Calculated properties

[HSE06] CdZnInOF₅ (Pna2₁): theoretical band-gap energy = 3.7 eV
[r²SCAN] KInW2O8 (P-3m1): ΔEf = -2.2 eV per atom
[r²SCAN+rVV10] TlBaGaTe₅ (I4/mcm): ρ = 6.52 g/cm^3, energy relative to competing phases = 27 meV atom⁻¹, cohesive energy Ec = 3.25 eV per atom
[r²SCAN] Ti₄SbN₄ (I4/mmm): ΔEf = -1.6 eV per atom
[r²SCAN] Bi(IO₃)(SO₄) (P2₁/c): shear modulus = 23 GPa, Young's modulus (Y) = 59 GPa
[r²SCAN] Cr₄Al (R3̄m): shear modulus = 124 GPa, Young's modulus (Y) = 273 GPa
[r²SCAN] 2H-SnS₂, carriers: electrons, per-atom: 0.05: r2SCAN-calculated critical temperature for superconductivity at an electron doping level of 0.05 per atom = 8.8 K, r2SCAN superconducting transition temperature from anisotropic theory with 0.05 added electrons per atom = 8.8 K, λ (r2SCAN, electron doping of 0.05 e/atom) = 0.76, logarithmic moment ω_log of the r2SCAN Eliashberg spectral function at a doping level of 0.05 e⁻/atom = 18.2 meV
[r²SCAN+D4] BiOF (Pnma): atomic volume = 14 Å3/atom [experiment: BiOF (P4/nmm): volume 14.66 Å³/atom (diffraction)]